According to GGA-PBEsol, cubic lead titanium oxide [Pm-3m, No. 221] has a calculated bandgap energy of 1.61 eV. According to GW (G0W0@PBE), cubic CaZrO3 [Pm-3m] (on the lattice of SrZrO3) has a calculated bandgap energy of 4.78 eV. At the GW (G0W0@PBE) level, Ga2AlP3 [P3m1, No. 156] (+2% axial strain in the [0001] direction) shows a calculated bandgap energy of 2.13 eV. At the HSE06@PBE level, defect chalcopyrite mercury gallium selenide [I-4, No. 82] (+0.75% axial strain in the [001] direction) shows a calculated bandgap energy of 1.79 eV. Experiment gives unstrained HgGa2Se4 (I-4) a band gap of 1.93 eV (a direct gap, at an unstated temperature). At the LAK level, In2O3 [Pbcn] shows a calculated bandgap energy of 1.60 eV. When In2O3 (cubic bixbyite, Ia-3) is measured, the band gap is 2.7 eV (single crystal, photoemission). According to r²SCAN, ZrNiSi2 [Pmc21, No. 26] (ε_biax = +0.5% in the (100) plane) has a calculated bandgap energy of 0.00 eV. At the HSE06@PBE level, In2GaP3 [P3m1] (+1% biaxial strain in the (0001) plane) shows a calculated bandgap energy of 1.24 eV. At the GW (G0W0@PBE) level, ScHO2 [Cmc21, No. 36] shows a calculated bandgap energy of 6.83 eV. At the GW (G0W0@PBE) level, 3R-WS2 [R3m] shows a calculated bandgap energy of 1.27 eV. Experiment gives it an optical gap of 2.07 eV (3R). According to HSEsol, Ta2O5 [Pmm2] (-3.6% uniaxial strain along [010]) has a calculated bandgap energy of 3.61 eV. When unstrained Ta2O5 (orthorhombic) is measured, the band gap is 4.1 eV. At the GW (G0W0@PBE) level, Mg4As2S [P-6m2, No. 187] shows a calculated bandgap energy of 1.30 eV. At the GGA-PBE level, Fe2CoCu [Cmmm, No. 65] shows a calculated bandgap energy of 0.00 eV. At the HSE06@PBE level, NaAg2PS4 [I-42m, No. 121] (-3.6% axial strain in the [001] direction) shows a calculated bandgap energy of 2.83 eV. At the WC level, ordered Sn0.3125Ge0.3125Si0.375 [Cm, No. 8] shows a calculated bandgap energy of 0.00 eV. At the GGA-PBE level, WTiO4 [I-4m2] (+3.6% shear strain between [100] and [001]) shows a calculated bandgap energy of 0.00 eV. According to r²SCAN, Cd4Se2STe [Pmm2] (-3% uniaxial strain along [100]) has a calculated bandgap energy of 0.65 eV. At the HSE06 level, boron nitride [P-6m2, No. 187] shows a calculated bandgap energy of 5.64 eV. In experiments on BN (P-6m2), the optical gap is 6.04 eV (deep-UV cryogenic micro-photoluminescence of the exciton). At the GGA-PBEsol level, BaSnHf2O6 [P4/mmm] (at 10 GPa) shows a calculated bandgap energy of 3.17 eV. At the PBE+D3(BJ) level, SnPt2Se6 [P-3m1] (on the lattice of SnPt2S6) shows a calculated bandgap energy of 0.00 eV. According to GGA-PBEsol, MgZnSbI [P3m1, No. 156] (using the MgZnAsI cell parameters) has a calculated bandgap energy of 0.00 eV. According to LAK, cubic perovskite BiAlO3 [Pm-3m] has a calculated bandgap energy of 2.18 eV. According to GLLB-SC, ordered Mg0.5Zn0.5O [R3m, No. 160] (ε_biax = +0.8% in the (0001) plane) has a calculated bandgap energy of 3.75 eV. Measurements on Mg0.5Zn0.5O (alloy) find a band gap of 4.5 eV (film, metastable solid solution). According to GW (G0W0@PBE), TlAlSe2 [I4/mcm] (+0.75% biaxial strain in the (100) plane) has a calculated bandgap energy of 1.14 eV. At the GLLB-SC level, double perovskite cesium sodium yttrium chloride (external pressure of 1 GPa) shows a calculated bandgap energy of 8.66 eV. According to HSE06, Li2PtO2 [Immm, No. 71] has a calculated bandgap energy of 3.57 eV. At the LDA level, Ag2In [P63/mmc] shows a calculated bandgap energy of 0.00 eV. According to r²SCAN, ordered In0.5Ga0.5P [P3m1, No. 156] (+2% axial strain in the [0001] direction) has a calculated bandgap energy of 0.95 eV. When unstrained In0.5Ga0.5P (alloy, F-43m) is measured, the band gap is 1.9 eV (295 K). At the rSCAN level, rubidium chloride [Pm-3m, No. 221] shows a calculated bandgap energy of 5.76 eV. When RbCl (rocksalt, Fm-3m) is measured, the band gap is 8.2 eV (80 K, direct, Γ15(3/2)-Γ1 interband threshold, optical absorption). At the LDA level, CdZrCSe [P3m1, No. 156] (+1% axial strain in the [0001] direction) shows a calculated bandgap energy of 0.83 eV. At the TASK level, Zr3Ge3N8 [R3, No. 146] shows a calculated bandgap energy of 2.08 eV. According to GGA-PBEsol, a sheet of Hf2TiSnS8 (+0.8% biaxial strain in its plane) has a calculated bandgap energy of 0.54 eV. According to HSE06@PBE, cadmium metastannate [Cm, No. 8] (ε_biax = -1% in the (100) plane) has a calculated bandgap energy of 1.90 eV. When unstrained CdSnO3 (Pnma) is measured, the optical gap is 3.0 eV (at an unstated temperature).